{"formula": "Mg3Be3Zn2S8", "sg": "C2/m", "xc": "PW91", "calculated minimum direct band gap [eV]": 1.834}
{"formula": "TlAlO2", "sg": "Fd-3m", "xc": "TASK", "calculated minimum direct band gap [eV]": 3.618}
{"formula": "ordered Zr0.5Ti0.5SnS4", "sg": "C2/m", "xc": "r²SCAN", "calculated minimum direct band gap [eV]": 0.512}
{"formula": "Bi2Sb4Te9", "case": "sheet, +1% biaxial strain in its plane", "xc": "HSE06@PBE", "calculated minimum direct band gap [eV]": 1.283}
{"formula": "Ba3HfTi2O9", "sg": "Amm2", "xc": "PBEsol+U", "calculated minimum direct band gap [eV]": 2.643}
{"formula": "ordered Cd0.75Hg0.25Te", "sg": "Cm", "measured": "Cd0.75Hg0.25Te (alloy, F-43m): optical gap = 1.15 eV (film, electrodeposited as x = 0.72, annealed at 300 C with Hg loss, optical absorption)", "xc": "revPBE", "calculated minimum direct band gap [eV]": 0.431}
{"formula": "SiO2", "sg": "P6_322", "case": "-1.2% biaxial strain parallel to (0001)", "measured": "unstrained SiO2 (P42/mnm): optical gap = 8.75 eV (single crystal, 290 K, optical absorption threshold)", "xc": "rSCAN", "calculated minimum direct band gap [eV]": 6.073}
{"formula": "InTe", "sg": "P-6m2", "measured": "InTe (I4/mcm): band gap = 0.22 eV (polycrystal, optical absorption)", "xc": "r²SCAN+D3(BJ)", "calculated minimum direct band gap [eV]": 0.609}
{"formula": "Sn2CO2", "sg": "I-4m2", "case": "3 GPa", "xc": "HSE06@PBE", "calculated minimum direct band gap [eV]": 1.468}
{"formula": "hexagonal diamond Si", "sg": "P63/mmc", "case": "+2.4% biaxial strain in the (0001) plane", "measured": "unstrained Si (phase not stated): smallest direct gap = 3.4 eV (4.2 K, at the Γ point)", "xc": "r²SCAN", "calculated minimum direct band gap [eV]": 0.920}
{"formula": "GeSnS2", "sg": "Pma2", "xc": "PBE", "calculated minimum direct band gap [eV]": 0.696}
{"formula": "La2GeSiO7", "sg": "Cm", "xc": "r²SCAN", "calculated minimum direct band gap [eV]": 4.948}
{"formula": "LiAsO2", "sg": "P3m1", "xc": "HSE06@PBE", "calculated minimum direct band gap [eV]": 3.107}
{"formula": "ZrOSe", "sg": "P213", "xc": "PBEsol", "calculated minimum direct band gap [eV]": 2.520}
{"formula": "Y2Sc2InGa2N7", "sg": "Imm2", "xc": "HSEsol", "calculated minimum direct band gap [eV]": 2.221}
{"formula": "ordered Ge2.5Si0.5N4", "sg": "R-3m", "case": "-3.6% [1-100] uniaxial strain", "xc": "LDA", "calculated minimum direct band gap [eV]": 1.741}
{"formula": "alpha-LiAlO2", "sg": "R-3m", "case": "-0.75% biaxial strain in the (0001) plane", "xc": "GW (G₀W₀@PBE)", "calculated minimum direct band gap [eV]": 9.532}
{"formula": "Ge5Si", "sg": "P3m1", "case": "0.5 GPa", "xc": "GW (G₀W₀@PBE)", "remark": "doubtful: the step to a band edge, which was taken from another method's bands, may not hold here", "calculated minimum direct band gap [eV]": 1.016}
{"formula": "ordered InGa0.5Al0.5S3", "sg": "P-6m2", "case": "3 GPa", "xc": "HSE06@PBE", "calculated minimum direct band gap [eV]": 1.510}
{"formula": "Sr2HfSiO6", "sg": "Fm-3m", "xc": "HSE06", "calculated minimum direct band gap [eV]": 5.926}
{"formula": "ZnCd5Te6", "sg": "P31m", "case": "under biaxial strain of +2% in the (0001) plane, other dimensions fixed", "xc": "HSEsol", "calculated minimum direct band gap [eV]": 1.329}
{"formula": "AlZr2NbO8", "sg": "I-4", "case": "-3% [001] uniaxial strain", "xc": "HSE06@PBE", "calculated minimum direct band gap [eV]": 4.990}
{"formula": "ZrSi4C5", "sg": "I-4", "xc": "HSE06@PBE", "calculated minimum direct band gap [eV]": 2.732}
{"formula": "SrPSe3", "sg": "P21/c", "case": "-0.75% biaxial strain in the (001) plane", "xc": "PBEsol", "calculated minimum direct band gap [eV]": 2.086}